Calculated properties

Compound  Space group  Functional  Volume per atom [Å^3/atom]  measured
Cu6Hg3As4S12  R3  HSE  21  volume = 20.31 Å³/atom (diffraction)
LuIn3O6  Ia-3  HSE  13  -